Simulation summary

Formula  Space group  Case  Theory  Result  experiment
trigonal Mg2CdO3  P-3m1  nitrogen substitutional on oxygen (next to 3 Cd and 3 Mg), site fraction 1/12  GGA-PBE  substitution energy 5.09 eV  -
CsCl-type LaZn  Pm-3m  Al substituting for Zn, 1 in 16  r²SCAN  density of states within about 0.4 eV of the Fermi level 0.922 states/eV per atom  -
trigonal In2GaAlN4  P3m1  -  PBE0  theoretical widest gap near the Fermi level 2.329 eV; theoretical gap between filled and empty levels 2.329 eV  -
Cs2TiBrICl4  I4mm  (100) surface, 11.1 Å film  LDA  mean distance to the nearest neighbour 2.632 Å; distance between the film's outermost nuclei 10.55 Å; shortest distance between two atoms 2.278 Å  -
xenotime YPO4  -  -  r²SCAN  theoretical widest gap near the Fermi level 6.605 eV; theoretical gap between filled and empty levels 6.605 eV  optical gap 8.55 eV (powder, 7 K, exciton peak in VUV luminescence excitation spectrum)
trigonal NbMoS3Se  P3m1  -  r²SCAN+D3(BJ)  lattice constant a 3.282 Å; lattice constant c 24.72 Å  -
Ga6AsP2Sb3  P31m  (10-10) surface, 12.5 Å film  r²SCAN  ionization energy 4.84 eV  -
marcasite-type OsP2  -  (010) surface, film thickness 14.7 Å  r²SCAN  theoretical band gap 0.76 eV  bulk OsP2 (C18, Pnnm): band gap 1.2 eV
WMoC  I-4m2  Si substituting for C (next to 2 Mo and 4 W), 1 in 10  GGA-PBEsol  lattice constant a 4.328 Å; lattice constant c 8.040 Å; mean distance from the doped site to its 6 nearest neighbours 2.333 Å; change in volume per atom 3.205 %  -
monoclinic HfVS4  P2/m  nanosheet, layer count 2  PBE+D3(BJ)  work function 5.87 eV  -
MnSb2F12  P-1  sheet, 2 layers  rVV10  electron affinity 6.79 eV  -
rhombohedral CdHgSSe  R3m  -  r²SCAN  formation energy -0.49 eV/atom  -